DFT results

With DFT (PBEsol), we obtain for BiInF4 (space group C2/c, No. 15) (remark: without LO-TO splitting) a top optical phonon of 469 cm-1. Calculations on Al5NP4 (space group Imm2, No. 44) with DFT-LDA yield a mean electron mass of 0.42 m_e. With optB86b-vdW, we obtain for V2Pt3 (space group I4/mmm, No. 139) a density of states within about 0.2 eV of the Fermi level of 0.703 states/eV per atom. Calculations on IrCu2Al (space group F-43m, No. 216) with HSE06 hybrid DFT (remark: without LO-TO splitting) yield a top optical phonon of 304 cm-1. As measured, Si0.5Ge0.5 (diamond-type random alloy, Fd-3m) has a highest zone-centre phonon of 490 cm⁻¹ (film, 300 K, Raman scattering). Calculations on SiGe (space group P63mc) (-0.5% biaxial strain in the (10-10) plane) with DFT (PBEsol) (remark: without LO-TO splitting) yield a top optical phonon of 410 cm-1. With DFT (PBEsol), we obtain for Li2PtS2 (space group Cmc21, No. 36) a static permittivity of 26.0. With optPBE-vdW, we obtain for In2C3 (space group C2/m) a lowest optical phonon at the zone centre (negative if imaginary) of -60.46 cm⁻¹. Calculations on YCuO3 (space group R-3c, No. 167) with DFT (PBEsol) yield an energy of formation of -2.06 eV/atom. With PET-OMAD-S (machine-learned potential), we obtain for Cd3InGa2P3Se3 (space group Cm, No. 8) a volume of 24.6 Å³/atom. With DFT (PBEsol), we obtain for Ca3Hf2PbO9 (space group P-3m1, No. 164) (remark: without LO-TO splitting) a top optical phonon of 834 cm-1. Calculations on MgLu3O (space group Pm-3m, No. 221) with DFT (PBEsol) yield a Poisson's ratio (Hill average) of 0.220, a longitudinal speed of sound in a polycrystal of 4.067 km/s, a transverse speed of sound in a polycrystal of 2.436 km/s and an elastic Debye temperature of 295.1 K. With SevenNet-l3i5 (machine-learned potential), we obtain for SrTiSi2O7 (space group Cmcm) a volume of 12.9 Å³/atom. Calculations on infinite-layer SrCuO2 (-1.6% isotropic strain within the (001) plane) with HSE06 hybrid DFT yield a density of states within about 0.2 eV of the Fermi level of 0.134 states/eV per atom, an energy relative to the unstrained cell of 8.010 meV/atom and a mean in-plane stress, positive in tension of -6.267 GPa. With HISS+SOC, we obtain for CaMg3Sb2N6 (space group P1, No. 1) a calculated smallest direct gap of 3.421 eV. With DFT (PBEsol), we obtain for RbLiSnCl6 (space group P312, No. 149) (under biaxial strain of +1.6% in the (0001) plane, other dimensions fixed) a calculated band gap of 2.97 eV. Calculations on Zr6Zn4InSn (space group I4/mmm, No. 139) with rev-vdW-DF2 (remark: doubtful: it includes the strain energy of another functional's geometry) yield an energy of formation of -0.30 eV/atom.